DFT results

crystal	space group	system	method	remark	result	experiment
ordered Cs0.5Rb0.5KAuBi	Pm, monoclinic	-	PBEsol	-	compression modulus 14 GPa	-
PbAg2SrGe	Imm2, orthorhombic	on the lattice of SrAg2GaGe	r2SCAN+SOC	-	calculated bandgap energy 0.00 eV	-
ordered Mg0.5Cd0.5S0.5Se0.5	P3m1, trigonal	-1.5% biaxial strain in the (0001) plane, other dimensions held	r2SCAN	-	ΔE vs. the undeformed cell 5.022 meV per atom; mean in-plane normal stress in the tension-positive convention -1.978 GPa	-
half-Heusler PtTiGe	-	at 12 GPa	ωB97X	-	calculated E_g^dir 7.016 eV	-
antiperovskite InSc3N	-	-	optB88-vdW	-	average volume per atom 17.6 Å^3/atom	volume 17.60 Å³/atom (diffraction)
ordered CrSe1.5S0.5	Cm, monoclinic	-	rVV10	doubtful	polycrystalline Poisson's ratio ν (Hill average) 0.271	-
AlBN2	R3m	+1.6% uniaxial strain along [0001], other dimensions held	HSE06+BSE	-	n(589 nm) with excitonic effects 2.283	-
Fe2Ga2S5	P-3m1	+1.2% uniaxial strain along [11-20]	PBEsol+DMFT	not the ground state	long-time d-shell moment in the paramagnet (maximum over sites) 3.770 μB; maximum equal-time d-shell moment 3.806 μB	-
PtTaSi	Pnma, orthorhombic	-	r2SCAN	-	average volume per atom 15.1 Å^3/atom	-
PtB	P6_3/mmc, hexagonal	-	SOGGA	-	average volume per atom 10.7 Å^3/atom	volume 9.91 Å³/atom (diffraction)
InCu5	P-62m, hexagonal	-	r2SCAN	-	ρλ along the c-axis 7.325 10⁻¹⁶ Ω m²	-
PrSeF	P4/nmm, tetragonal	-	SevenNet-l3i5 (machine-learned potential)	without LO-TO splitting	top zone-centre optical mode 282 cm⁻¹	-
GaAg2BSe4	I-4, tetragonal	-	PET-OMAD-S (machine-learned potential)	-	G_VRH 17.22 GPa; Young's modulus (Voigt–Reuss–Hill average) 47.59 GPa; second-order elastic constant C11 91.77 GPa; second-order elastic constant C12 59.77 GPa; second-order elastic constant C13 57.48 GPa; second-order elastic constant C33 75.52 GPa	-
WNb2CN2	Amm2, orthorhombic	-	PET-OMat-S (machine-learned potential)	-	G_VRH 201.5 GPa; Young's modulus (Voigt–Reuss–Hill average) 501.1 GPa; polycrystalline Poisson's ratio ν (Hill average) 0.243; longitudinal sound speed in the polycrystalline material 7.596 km/s; transverse elastic wave velocity in the polycrystal 4.423 km/s; Debye temperature Θ_D from the average sound velocity 656.6 K	-
SrPtF	R-3m	-	r2SCAN	-	frequency of the lowest Γ-point optical mode (negative values denote imaginary frequencies) 68.60 cm⁻¹	-
CrReNi8	P4/m	-	MACE-MPA-0 (machine-learned potential)	-	second-order elastic constant C44 146.8 GPa; polycrystalline Poisson's ratio ν (Hill average) 0.287; longitudinal sound speed in the polycrystalline material 5.988 km/s; transverse elastic wave velocity in the polycrystal 3.271 km/s; Debye temperature Θ_D from the average sound velocity 482.4 K	-
RbLiPtF6	P312	-	HSE06	without LO-TO splitting	top zone-centre optical mode 609 cm⁻¹	-
InPt5	P-62m, hexagonal	+0.8% biaxial strain in the (0001) plane	mBEEF	-	calculated bandgap energy 0.00 eV	-
Si3C	Pmn2_1, orthorhombic	-1% biaxial strain in the (100) plane	MS-B86bl	-	density of electronic states g(E) within roughly 0.2 eV on either side of the Fermi level 0.055 states/eV per atom; ΔE vs. the undeformed cell 3.306 meV per atom; mean in-plane normal stress in the tension-positive convention -3.533 GPa	-
Cu2NiMn	I4/mmm, tetragonal	-	SevenNet-0 (machine-learned potential)	-	average volume per atom 12.1 Å^3/atom	-
ordered BeSiP1.5Sb0.5	C2, monoclinic	-	PBEsol	-	average volume per atom 18.1 Å^3/atom	-
Nb2CSb	P63/mmc	on the lattice of Hf2CSb	OFR2	-	density of electronic states g(E) within roughly 0.2 eV on either side of the Fermi level 0.714 states/eV per atom	-
MgBaTeSe	Pm, monoclinic	-	LDA	-	average volume per atom 29.3 Å^3/atom	-
La6Sc2SO	Fm-3m	-	LAK	doubtful: it includes the strain energy of another functional's geometry	mixing energy relative to La3ScO and La3ScS in the Pm-3m structure -13.38 meV per atom	-
Zn5PbS4Te2	Cm, monoclinic	on the lattice of HgZn5S4Te2	DD-r2SCANH+SOC	-	calculated E_g^dir 2.337 eV	-
Bi2ZrCa	C2/m, monoclinic	-	r2SCAN	-	average volume per atom 30.0 Å^3/atom	-
SnMg2Te2Se2	P2, monoclinic	at 6 GPa	PBEsol	without LO-TO splitting	top zone-centre optical mode 352 cm⁻¹	-
dhcp Pd	P6_3/mmc, hexagonal	-	LDA+SOC	-	density of electronic states g(E) within roughly 0.2 eV on either side of the Fermi level 2.065 states/eV per atom; average Fermi velocity 2.436 10⁵ m/s	-
rocksalt ScSe	-	+2% biaxial strain in the (001) plane, other dimensions held	LAK	-	density of electronic states g(E) within roughly 0.2 eV on either side of the Fermi level 0.675 states/eV per atom; average Fermi velocity 6.080 10⁵ m/s; ΔE vs. the undeformed cell 10.06 meV per atom; mean in-plane normal stress in the tension-positive convention 4.068 GPa	-
TiSi3C4	P3m1, trigonal	-	GFN1-xTB (tight binding)	without LO-TO splitting	top zone-centre optical mode 790 cm⁻¹	-
C15 NbCr2	Fd-3m	-	PBEsol	-	average volume per atom 13.5 Å^3/atom	volume 14.13 Å³/atom (diffraction)
Sc2LaBiO6	Cc	-	MACE-MPA-0 (machine-learned potential)	-	G_VRH 61.12 GPa; Young's modulus (Voigt–Reuss–Hill average) 153.1 GPa; highest phonon frequency at q = 0 for the cell used in the calculation 666.0 cm⁻¹; mixing energy relative to ScBiO3 and ScLaO3 in the Cc structure 16.52 meV per atom; polycrystalline Poisson's ratio ν (Hill average) 0.253; longitudinal sound speed in the polycrystalline material 5.435 km/s	-